First-principles data

DD-r2SCANH with spin-orbit coupling run on orthorhombic RuTeSe [Pbca, No. 61] finished: calculated band gap = 1.2 eV
PBEsol run on tetragonal Zr2TaSi2 [P4/mbm, No. 127] finished: bulk modulus = 168 GPa
a learned potential, on a structure that the potential relaxed and DFT didn't run on orthorhombic Sr2Bi3O6 [Amm2, No. 38] finished: volume by a learned potential, on a structure that it relaxed and DFT didn't = 18.12 Å³ per atom, formation energy by a learned potential, on a structure that it relaxed and DFT didn't = -1.918 eV per atom, energy above rivals by a learned potential, on a structure that it relaxed and DFT didn't = 19 meV per atom
r²SCAN run on cubic Pb2AlTaO6 [Fm-3m, No. 225] finished: volume = 12 Å³/atom
r²SCAN run on Cu2BeSnS4 [I-42m], (001) surface finished: surface energy = 0.5 J/m2
r²SCAN run on tetragonal Ni9Zn11 [P4/m, No. 83] finished: formation energy = -0.2 eV/atom
r²SCAN run on orthorhombic CrP2 [Cmc21, No. 36] finished: volume = 13 Å³/atom
DD-r2SCANH with spin-orbit coupling run on triclinic La3Bi2Ga3O12 [P1, No. 1] finished: calculated band gap = 3.7 eV
r2SCAN+U, scaled to measurement run on orthorhombic MgZnF4 [Cmcm, No. 63] finished: energy of Mn²⁺'s emission from r2SCAN+U = 2.21 eV
r²SCAN run on BaCu2O4 [Cmmm] finished: formation energy = -1.4 eV/atom
HSE06 run on rhombohedral CaSnN2 [R-3m, No. 166] finished: calculated least direct gap = 2.95 eV, calculated band gap with spin-orbit coupling = 2.88 eV, density = 5.99 g/cm³, energy above competing phases = 5 meV/atom; vs measured: band gap = 2.3 eV (UV-vis diffuse reflectance)
r²SCAN run on orthorhombic CuPdO2 [Pmna, No. 53] finished: largest atomic moment = 0.58 μB, magnetisation = 0.00 T, lead of parallel spins over the best other order = -50 meV per magnetic atom
r²SCAN run on Mn9Rh2Te9 [P-3] (remark: the magnetic order is undecided) finished: largest atomic moment = 4.33 μB, magnetisation = 0.58 T, size of the spin polarisation at Fermi level = 100 %, lead of parallel spins over the best other order = -17 meV per magnetic atom
r2SCAN+rVV10, against HSE06's band edges run on tetragonal LiGaS2 [I-42d, No. 122], Zn substituting for Ga finished: dopant acceptor level above the valence-band top = 0.77 eV, defect's deepest level, from the nearer band edge = 0.77 eV
r²SCAN run on hexagonal K5AgP2 [P63/mmc, No. 194], neutral Ag vacancy finished: change of the net moment by a vacancy = 0.99 μB
r²SCAN run on orthorhombic Mn2CoSn [Imm2, No. 44] finished: shear modulus = 42 GPa, Young's modulus = 111 GPa
r²SCAN run on triclinic Pd30Rh6Te23 [P1, No. 1] finished: Young's modulus = 77 GPa
r²SCAN run on rhombohedral W3Mo3Al2 [R32, No. 155], (11-23) slab finished: surface energy = 3.1 J/m2
HSE06 run on triclinic Ag2CuPO4 [P1, No. 1] finished: volume = 13 Å³/atom
r²SCAN run on NaSr4SiS4 [Pban] finished: formation energy = -2.0 eV/atom
r2SCAN+rVV10 run on tetragonal Ba2Th5S7 [I4/mmm, No. 139], spin polarization neglected finished: volume = 25 Å³/atom
r²SCAN run on tetragonal La3SiN4 [I4/mcm, No. 140] finished: volume = 16 Å³/atom
r²SCAN run on cubic Ti2MoSi [F-43m, No. 216] finished: net magnetic moment = 0.1 μB/atom
HSE06 run on TaNb3O6 [R-3] finished: calculated band gap = 1.0 eV